Computed values

| Compound | Space group | Functional | Bulk elastic modulus [GPa] | expt. |
|---|---|---|---|---|
| gamma-Ge$_{3}$N$_{4}$ | - | GGA-PBE | 213 | bulk modulus 322 GPa (laser ultrasonics) |
| spinel CdCr$_{2}$Se$_{4}$ | - | BEEF-vdW | 60 | bulk modulus 81 GPa (powder, 300 K, synchrotron XRD in helium) |
| C15 MgCu$_{2}$ | - | PBEsol, Reuss's bound at 300 K, on the crystal relaxed again in that | 99 | bulk modulus 87.99 GPa (298 K, adiabatic) |
| Nb$_{2}$SnC MAX phase | - | PBE0 | 185 | bulk modulus 180 GPa (211 MAX phase, hexagonal, powder, 300 K, high-pressure synchrotron XRD in DAC) |
| orthorhombic CsPbBr$_{3}$ | - | BEEF-vdW | 16 | bulk modulus 15.5 GPa |
| cubic Laves phase CeAl$_{2}$ | - | rev-vdW-DF2 | 74 | bulk modulus 62 GPa (C15 Laves, powder, 298 K, Murnaghan fit below 15 GPa, helium medium, high-pressure XRD) |
| La$_{2}$Zr$_{2}$O$_{7}$ pyrochlore | - | DFT-LDA | 181 | bulk modulus 171 GPa (pyrochlore, 298 K, value for fully dense material, ultrasonic pulse-echo) |
| AlB2-type ZrB$_{2}$ | P6/mmm | rVV10 | 235 | bulk modulus 215 GPa (AlB2 type) |
| cyanospinel K$_{2}$Cd(CN)$_{4}$ | - | PBE+D3 | 15 | - |
| NaCaB$_{5}$O$_{6}$(OH)$_{6}$·5H$_{2}$O | P-1 | rev-vdW-DF2 | 40 | - |
| chalcopyrite ZnSnAs$_{2}$ | - | B3LYP | 52 | - |
| rock-salt HfN | Fm-3m | SCAN | 296 | bulk modulus 306 GPa (rock salt, from single-crystal elastic constants) |